Computed values

Al2 As6 B1 Ga3 (P3m1) | evGW0@r²SCAN | theoretical smallest direct gap 0.786 eV
Al1 Cu1 Ir1 Pd1 (F-43m), +1% uniaxial strain along [110], other dimensions held | DFT (r2SCAN) | mean distance to the nearest neighbour 2.586 Å | shortest distance from Cu to its first shell of neighbours 2.588 Å | longest distance from Cu to its first shell of neighbours 2.603 Å
Bi1 Na2 O4 Y1 (P2/m), at 5 GPa | HSE12 | volume 14 Å³/atom
B3 C1 La2 (Imm2) | DFT (r2SCAN) (remark: without LO-TO splitting) | top optical phonon 725 cm-1
beta-beryllium oxide, +4.5% biaxial strain in the (110) plane | DFT (PBEsol) | volume 8 Å³/atom; vs expt.: unstrained BeO (P42/mnm): volume 6.97 Å³/atom (diffraction)
Y3PTe2 (P-3m1) | MS2 | energy of formation -1.6 eV/atom
Co1 La1 Y1 (Immm) | r²SCAN-L (remark: doubtful: the average over energy may be far from the value at the Fermi level itself, and can even change the other way) | density of states within about 0.2 eV of the Fermi level 0.947 states/eV per atom
Ca2PbSb2 (Immm) | HISS (remark: without LO-TO splitting) | top optical phonon 188 cm-1